DFT results

trigonal ordered Ge₀.₅Si₀.₅O₂ (P3̄m1, no. 164) by SevenNet-0 (machine-learned potential) => volume per atom 19.1 Å³ per atom
3C-AlN by rVV10 => energy relative to the P6̄m2 phase -422.0 meV per atom
hexagonal B₂NP (P6̄m2, no. 187) by LDA => elastic stiffness constant C13 4.51 GPa, elastic stiffness constant C33 33.42 GPa, elastic stiffness constant C44 12.01 GPa
tetragonal PbTiO₃ (P4mm, no. 99), +3.6% biaxial strain in the (001) plane by LDA (remark: without LO-TO splitting) => highest phonon wavenumber at q = 0 (without LO–TO splitting) 581 cm⁻¹; vs experiment: unstrained PbTiO3 (tetragonal perovskite, P4mm): highest zone-centre phonon = 626.8 cm⁻¹ (ceramic, 300 K, unpolarised Raman)
EuGeN2 (P3m1) by PBEsol => ΔEf -0.45 eV per atom
trigonal Al₃PAsSb (P3m1, no. 156), +0.75% shear strain between [0001] and [11-20] by r2SCAN (remark: without LO-TO splitting) => highest phonon wavenumber at q = 0 (without LO–TO splitting) 433 cm⁻¹
monoclinic Sc₂InGaSiO₈ (Cm, no. 8) by MACE-MPA-0 (machine-learned potential) => ΔEf -2.63 eV per atom
Ge₄NF₄Cl, two-dimensional structure by LDA (remark: doubtful) => electron affinity χ 2.58 eV
trigonal TiTa₂Nb₃N₆ (P3m1, no. 156), -1.6% biaxial strain in the (0001) plane by r2SCAN => volume per atom 10.4 Å³ per atom
Ta2MoN3 (P-6) by PBEsol => volume per atom 11.0 Å³ per atom
Ge3Hf3N8 (Cc) by SevenNet-0 (machine-learned potential) => min. optical phonon freq. at Γ (imag. as negative) 58.46 cm⁻¹
orthorhombic ordered W₀.₆Mo₀.₄ (Fmmm, no. 69), -3% biaxial strain in the (001) plane, other dimensions held by EAM (force field) => E(ε) − E(0) 66.45 meV per atom, mean in-plane stress σ∥ (positive = tensile) -24.10 GPa
monoclinic MoO₂Br₂ (Cc, no. 9), +3% shear strain between [001] and [010] by LDA => directional harmonic mean hole mass ⟨1/mh*⟩⁻¹ 0.825 mₑ, E(ε) − E(0) 1.705 meV per atom, shear stress 0.864 GPa
triclinic Zr₃Se₂S₄ (P1̄, no. 2), +1% biaxial strain in the (001) plane by TASK (remark: doubtful) => conduction-band effective mass 0.70 mₑ
cubic RhCo (Pm3̄m, no. 221) by MACE-MPA-0 (machine-learned potential) => energy relative to the P6̄m2 phase 126.4 meV per atom
tetragonal Mg₄SSeTe₂ (P4̄2m, no. 111), -0.5% biaxial strain in the (001) plane by PBEsol => min. optical phonon freq. at Γ (imag. as negative) 55.97 cm⁻¹, mean electronic dielectric constant ε∞ 5.135, zero-frequency electronic refractive index (directional average) 2.266
KCaZrNbO6 (F-43m) by PBEsol => ΔEf -2.96 eV per atom
orthorhombic Na₂PdAs₂ (Cmcm, no. 63) by PBEsol (remark: without LO-TO splitting) => highest phonon wavenumber at q = 0 (without LO–TO splitting) 285 cm⁻¹
monoclinic Al₅InAsSb₅ (Cm, no. 8) by r2SCAN => density 4.426 g cm⁻³, mean nearest-neighbor separation 2.621 Å, lattice parameter a 18.96 Å, cell length b 4.353 Å, unit-cell edge length c 8.720 Å, ∠(a, c) of the conventional cell 103.3 degrees
tetragonal LuCu₄Al₈ (I4/mmm, no. 139) by r2SCAN => lattice parameter a 8.710 Å, unit-cell edge length c 5.059 Å, density 5.581 g cm⁻³, mean nearest-neighbor separation 2.607 Å, shortest Al–neighbor distance in the first coordination shell 2.534 Å, largest Al–ligand distance in the first coordination shell 3.162 Å
monoclinic ordered WSe₁.₅S₀.₅ (Cm, no. 8) by GFN1-xTB (tight binding) (remark: doubtful) => conduction-band effective mass 0.70 mₑ
trigonal LiCrS₂ (P3̄m1, no. 164) by WC (remark: not the ground state) => net magnetization 0.75 Bohr magnetons per atom
KLaHf2O6 (P4/mmm) by vdW-DF (remark: doubtful) => directional harmonic mean hole mass ⟨1/mh*⟩⁻¹ 1.637 mₑ
rhombohedral LiBiTi₂O₆ (R3, no. 146), -1% biaxial strain in the (0001) plane by HSE06 => calculated E_gap 3.94 eV